Calculated properties

full-Heusler CrCo2Al, +1% isotropic strain within the (111) plane; PBEsol; magnetic moment 0.75 μB/atom [experiment: unstrained CrCo2Al (Fm-3m): saturation moment per atom = 0.325 μB (low temperature compared to Tc, SQUID magnetometry)]
LiFeSbO4 in Imma; r²SCAN; magnetic moment 0.00 μB/atom
RuNbO4 in Cmmm; r²SCAN; magnetic moment 0.18 μB/atom
Li2NiMn3O8 in R-3m, +1% biaxial strain in (0001), no Poisson relaxation; LDA+U (remark: not the ground state); magnetic moment 0.79 μB/atom [experiment: unstrained LiNi0.5Mn1.5O4 (alloy, spinel): saturation moment per atom = 0.469 μB (4.2 K)]
MnHgSSe in P3m1, pressurized to 2 GPa; RPBE; magnetic moment 1.24 μB/atom
Mo2Co21C6 in Fm-3m; PBE; magnetic moment 0.59 μB/atom
VPtNi2Si4 in Pm; LDA; magnetic moment 0.00 μB/atom
Sr2MnFeO6 in P4/mmm, +0.75% shear strain between [110] and [001]; r2SCAN+rVV10; magnetic moment 0.70 μB/atom
Co2Au3In3 in P3m1, -3% uniaxial strain along [0001]; r2SCAN+rVV10; magnetic moment 0.41 μB/atom
Fe3Hf2Si2P2 in Cmce; PBE; magnetic moment 0.00 μB/atom
MnRhNiPb in F-43m; PBE; magnetic moment 1.09 μB/atom
Y2Co3Al9 in Cmcm; PBE; magnetic moment 0.00 μB/atom
AgCrS2 in R3m; LDA; magnetic moment 0.74 μB/atom
ilmenite-type manganese(II) titanate; PBE+U; magnetic moment 0.00 μB/atom
Mg3MnSi2O8 in P21/c; PBE+U; magnetic moment 0.36 μB/atom
quaternary Heusler MnCoNiSn in F-43m; PBE; magnetic moment 1.26 μB/atom [experiment: saturation moment per atom = 1.2 μB (5 K, magnetisation isotherm to 50 kOe)]